First-principles data

| Compound | Symmetry | Case | Method | Remark | Result | experiment |
|---|---|---|---|---|---|---|
| OsHBr4Cl2 | P-1 | - | rev-vdW-DF2 | - | atomic volume 25.3 A^3/atom | - |
| Th2S2SeH2 | R-3m | - | rVV10 | without LO-TO splitting | ω_max(Γ) 1071 cm-1 | - |
| NaBiHf2O6 | C2/m | Cl substituting for O (2-fold site), 1 in 18 | MS0 | - | total spin magnetic moment of the cell 1.003 μ_B; largest single-site spin moment (m_max) 0.348 μ_B | - |
| Pd9Cu2Zn | P4/mmm | neutral Pd vacancy (site 1 of 4), 48-atom cell, from the pure elements | r2SCAN+rVV10 | - | ΔEf 1.23 eV | - |
| Hf2TiNi4Si4 | Immm, #71 | Vac_Si^0 center (next to 2 Hf, 6 Ni and 1 Ti), 33-site supercell | r2SCAN+rVV10 | - | DOS within ~0.4 eV of EF 0.449 states/eV per atom | - |
| chalcopyrite silver gallium sulfide | - | - | v2-sregTM | - | calculated largest energy gap near the Fermi level 1.369 eV; calculated energy of the lowest unoccupied state relative to the highest occupied state 1.369 eV | band gap 2.7 eV (77 K, photoluminescence excitation) |
| La3PtTe2 | - | thin film exposing the (100) face, thickness ≈ 9 Å, indices referred to the ordered cell, Se substituted for the outermost Te | DFT (PBEsol) | - | average distance from each atom to its closest neighbor 2.924 angstrom; thickness excluding van der Waals radii 6.899 angstrom; distance from a substituted site to the nearest host atom in the film 2.982 angstrom | - |
| Ga2Al6As6BiSb | Cm, #8 | - | r2SCAN meta-GGA | - | atomic volume 24.7 A^3/atom | - |
| Fr2ScAgCl6 | Fm-3m, #225 | - | HSE06 hybrid DFT | - | incompressibility 25 GPa | - |
| (10-10) Mn2Ge surface | P63/mmc, #194 | 3.6 Å slab | HISS | - | calculated band gap Eg 0.00 eV | - |
| (010) KAuSe surface | Cmcm, #63 | 12.2 Å slab | HSE06 hybrid DFT | - | electron affinity (EA) 2.14 eV | - |
| Ba5SrZn6Ga2 | P1 | close pair | HISS | - | DOS within ~0.4 eV of EF 0.669 states/eV per atom | - |
| (111) MnIr3 surface | Pm-3m, #221 | 8.7 Å slab | r2SCAN+rVV10 | - | DOS within ~0.2 eV of EF 1.183 states/eV per atom; spin polarization near EF 25.87 %; largest single-site spin moment (m_max) 3.997 μ_B | - |
| YNpH4 | P4/mmm | - | HSE06 hybrid DFT | - | calculated band gap Eg 0.00 eV | - |
| elpasolite Rb2NaCrF6 | - | - | HISS | - | magnetic moment per atom 0.30 μB per atom | - |
| tellurium disulfide (TeS2) | C2, #5 | 2D form, 4-layer | HSE06+D3 | - | calculated band gap Eg 2.33 eV | - |
| Au5Cu | P4/mmm | (110) surface, 8.1 Å film | AM05 | - | surface formation energy 1.44 J/m^2 | - |
| H8N2ClF | F-43m | - | rVV10 | - | atomic volume 7.8 A^3/atom | - |
| BaZnIn4 | Cmcm | - | HSE06 hybrid DFT | doubtful: it includes the strain energy of another functional's geometry | formation enthalpy -0.31 eV atom⁻¹ | - |
| YSi2 | - | (10-11) film, about 8 Å thick, with Ga for the outermost Si | DFT (PBEsol) | - | average distance from each atom to its closest neighbor 2.591 angstrom; thickness excluding van der Waals radii 6.481 angstrom; distance from a substituted site to the nearest host atom in the film 2.438 angstrom | - |
| IrNiCu5 | Cm, #8 | - | HSE06 hybrid DFT | - | formation enthalpy 0.11 eV atom⁻¹ | - |
| Mg2PN3 | Cmc21, #36 | Au_P center, 25% Au doping | HSE06 hybrid DFT | - | unit cell dimension a 9.713 angstrom; b 5.727 angstrom; lattice constant c 4.947 angstrom; average distance from the dopant site to its 4 nearest neighbors 2.019 angstrom; ΔV_atom/V_atom 7.164 % | - |
| Hf2PdSb3 | P-4m2, #115 | - | r2SCAN meta-GGA | - | unit cell dimension a 3.938 angstrom; lattice constant c 8.559 angstrom | - |
| AuAg2 | I4/mmm, #139 | Pd_Ag center, substitution level 1/18 | PET-OMat-S (machine-learned potential) | - | substitutional energy -0.22 eV | - |